DFT results

TaAs in P-6m2 / PBEsol / single-crystal elastic constant C33 378.9 GPa / single-crystal elastic constant C44 195.3 GPa / Poisson's ratio (Hill) 0.247 / polycrystalline longitudinal elastic wave velocity vl 5.232 km/s / polycrystalline transverse sound velocity 3.032 km/s / elastic Debye temperature θD 389.1 K
tetragonal Th₂Sn in I4/mcm / PBEsol / single-crystal elastic constant C33 114.7 GPa / single-crystal elastic constant C44 52.76 GPa / Poisson's ratio (Hill) 0.297 / polycrystalline longitudinal elastic wave velocity vl 3.476 km/s / polycrystalline transverse sound velocity 1.869 km/s / elastic Debye temperature θD 200.0 K
tetragonal NaMgSb in P4/nmm, lattice fixed to that of NaMgBi / r2SCAN / single-crystal elastic constant C33 44.11 GPa / single-crystal elastic constant C44 13.06 GPa / Poisson's ratio (Hill) 0.229 / polycrystalline longitudinal elastic wave velocity vl 3.690 km/s / polycrystalline transverse sound velocity 2.188 km/s / elastic Debye temperature θD 235.1 K
rhombohedral LiAlTe₂ in R-3m / optB88-vdW / single-crystal elastic constant C33 57.83 GPa / single-crystal elastic constant C44 19.67 GPa / Poisson's ratio (Hill) 0.214 / polycrystalline longitudinal elastic wave velocity vl 3.869 km/s / polycrystalline transverse sound velocity 2.334 km/s / elastic Debye temperature θD 262.3 K
rhombohedral LiWO₃ in R-3c / PBE / single-crystal elastic constant C33 244.8 GPa / single-crystal elastic constant C44 110.8 GPa
tetragonal Tl₂BrCl in P4/mmm / PBE / single-crystal elastic constant C33 38.65 GPa / single-crystal elastic constant C44 5.95 GPa / Poisson's ratio (Hill) 0.329 / polycrystalline longitudinal elastic wave velocity vl 2.163 km/s / polycrystalline transverse sound velocity 1.092 km/s / elastic Debye temperature θD 115.0 K
wurtzite CdSe / PBE / single-crystal elastic constant C33 73.33 GPa / single-crystal elastic constant C44 12.72 GPa / Poisson's ratio (Hill) 0.354 / polycrystalline longitudinal elastic wave velocity vl 3.482 km/s / polycrystalline transverse sound velocity 1.657 km/s / elastic Debye temperature θD 178.9 K; vs lab value: C33 = 84.3 GPa, C44 = 13.2 GPa (at room temperature, on a single crystal), Poisson's ratio = 0.37, longitudinal speed of sound = 3.68 km/s (polycrystal, 295 K, ultrasonic pulse-echo), transverse speed of sound = 1.54 km/s (single crystal, 300 K, piezoelectrically active shear mode), Debye temperature = 181 K
tetragonal Al₂PAs in P-4m2 / LDA / single-crystal elastic constant C33 119.0 GPa / single-crystal elastic constant C44 56.73 GPa / Poisson's ratio (Hill) 0.268 / estimated Vickers hardness (empirical correlation) 6.612 GPa / polycrystalline longitudinal elastic wave velocity vl 6.676 km/s / polycrystalline transverse sound velocity 3.757 km/s
rutile GeO2 in P42/mnm / r2SCAN / single-crystal elastic constant C33 580.2 GPa / single-crystal elastic constant C44 156.5 GPa / Poisson's ratio (Hill) 0.253 / polycrystalline longitudinal elastic wave velocity vl 8.455 km/s / polycrystalline transverse sound velocity 4.862 km/s / elastic Debye temperature θD 763.9 K; vs lab value: C33 = 599.4 GPa (rutile structure, 298 K), C44 = 161.5 GPa (rutile structure, 298 K), Poisson's ratio = 0.26 (tetragonal, isotropic average), longitudinal speed of sound = 8.56 km/s (rutile, 298 K), transverse speed of sound = 4.9 km/s (rutile, 298 K), Debye temperature = 870 K (tetragonal)
GaSc3N4 in P4/mmm / PBE / single-crystal elastic constant C33 345.4 GPa / single-crystal elastic constant C44 153.4 GPa / Poisson's ratio (Hill) 0.211 / polycrystalline longitudinal elastic wave velocity vl 8.885 km/s / polycrystalline transverse sound velocity 5.376 km/s / elastic Debye temperature θD 791.1 K
ScAsO4 in I-4 / PBEsol / single-crystal elastic constant C33 26.62 GPa / single-crystal elastic constant C44 4.62 GPa / Poisson's ratio (Hill) 0.198 / polycrystalline longitudinal elastic wave velocity vl 3.022 km/s / polycrystalline transverse sound velocity 1.854 km/s / elastic Debye temperature θD 215.2 K
Cu3AuCl4 in I4/mmm / GFN1-xTB (tight binding) / single-crystal elastic constant C33 113.8 GPa / single-crystal elastic constant C44 11.31 GPa / Poisson's ratio (Hill) 0.410 / polycrystalline longitudinal elastic wave velocity vl 4.053 km/s / polycrystalline transverse sound velocity 1.584 km/s / elastic Debye temperature θD 203.3 K
gray selenium (Se) / PBE (remark: doubtful: it relaxed to a cell whose proportions differ from the given one's by over 8%) / single-crystal elastic constant C33 69.54 GPa / single-crystal elastic constant C44 11.23 GPa / Poisson's ratio (Hill) 0.212 / polycrystalline longitudinal elastic wave velocity vl 1.971 km/s / polycrystalline transverse sound velocity 1.191 km/s / elastic Debye temperature θD 126.2 K; vs lab value: C33 = 74.1 GPa (hexagonal, single crystal, 300 K), C44 = 14.9 GPa (hexagonal, single crystal, 300 K), Poisson's ratio = 0.27, longitudinal speed of sound = 3350 m/s (293 K), Debye temperature = 150 K (hexagonal, determined at low temperature); Se (amorphous): transverse speed of sound = 0.96 km/s (290 K)
hexagonal InAlS₃ in P6₃/mmc / PBE / single-crystal elastic constant C33 147.3 GPa / single-crystal elastic constant C44 41.07 GPa / hole conductivity effective mass (directional harmonic mean) 0.889 m₀
trigonal CdMg₂Bi₂ in P-3m1 / LDA / single-crystal elastic constant C33 67.23 GPa / single-crystal elastic constant C44 8.64 GPa / Poisson's ratio (Hill) 0.424 / polycrystalline longitudinal elastic wave velocity vl 2.812 km/s / polycrystalline transverse sound velocity 1.022 km/s / elastic Debye temperature θD 114.3 K
wurtzite InP in P6₃mc / PBEsol / single-crystal elastic constant C33 130.5 GPa / single-crystal elastic constant C44 26.35 GPa / Poisson's ratio (Hill) 0.295 / estimated Vickers hardness (empirical correlation) 4.803 GPa / polycrystalline longitudinal elastic wave velocity vl 4.781 km/s / polycrystalline transverse sound velocity 2.579 km/s; vs lab value: InP (F-43m): Poisson's ratio = 0.36, transverse speed of sound = 3.1 km/s; InP (sphalerite, F-43m): Knoop hardness = 535 kgf/mm², or 5.25 GPa (H15 load); InP (zincblende, F-43m): longitudinal speed of sound = 5.13 km/s (300 K)
B2PAs in P-4m2 / LDA / single-crystal elastic constant C33 306.5 GPa / single-crystal elastic constant C44 164.8 GPa / Poisson's ratio (Hill) 0.145 / estimated Vickers hardness (empirical correlation) 21.68 GPa / polycrystalline longitudinal elastic wave velocity vl 9.038 km/s / polycrystalline transverse sound velocity 5.825 km/s
CuAu-ordered Ga₂PAs / PBE / single-crystal elastic constant C33 112.0 GPa / single-crystal elastic constant C44 57.35 GPa / Poisson's ratio (Hill) 0.226 / estimated Vickers hardness (empirical correlation) 6.936 GPa / polycrystalline longitudinal elastic wave velocity vl 5.324 km/s / polycrystalline transverse sound velocity 3.167 km/s
rhombohedral Ag₃SBr in R3 / PBEsol / single-crystal elastic constant C33 69.08 GPa / single-crystal elastic constant C44 12.01 GPa / Poisson's ratio (Hill) 0.392 / polycrystalline longitudinal elastic wave velocity vl 3.333 km/s / polycrystalline transverse sound velocity 1.402 km/s / elastic Debye temperature θD 170.8 K
trigonal SiGe in P3m1 / PBEsol / single-crystal elastic constant C33 176.8 GPa / single-crystal elastic constant C44 45.63 GPa / Poisson's ratio (Hill) 0.239 / estimated Vickers hardness (empirical correlation) 7.765 GPa / polycrystalline longitudinal elastic wave velocity vl 6.199 km/s / polycrystalline transverse sound velocity 3.632 km/s
tetragonal AlGa₂P₃ in I-4m2 / PBEsol / single-crystal elastic constant C33 132.3 GPa / single-crystal elastic constant C44 64.52 GPa / Poisson's ratio (Hill) 0.253 / estimated Vickers hardness (empirical correlation) 7.634 GPa / polycrystalline longitudinal elastic wave velocity vl 6.564 km/s / polycrystalline transverse sound velocity 3.773 km/s
trigonal GaBP₂ in P3m1 / PBEsol / single-crystal elastic constant C33 310.4 GPa / single-crystal elastic constant C44 66.54 GPa / Poisson's ratio (Hill) 0.205 / estimated Vickers hardness (empirical correlation) 12.37 GPa / polycrystalline longitudinal elastic wave velocity vl 7.622 km/s / polycrystalline transverse sound velocity 4.641 km/s
trigonal InGa₂P₃ in P3m1 / PBE / single-crystal elastic constant C33 146.8 GPa / single-crystal elastic constant C44 37.38 GPa / Poisson's ratio (Hill) 0.247 / estimated Vickers hardness (empirical correlation) 6.350 GPa / polycrystalline longitudinal elastic wave velocity vl 5.431 km/s / polycrystalline transverse sound velocity 3.150 km/s
Sc3In2N5 in I4/mmm / PBE / single-crystal elastic constant C33 292.7 GPa / single-crystal elastic constant C44 135.1 GPa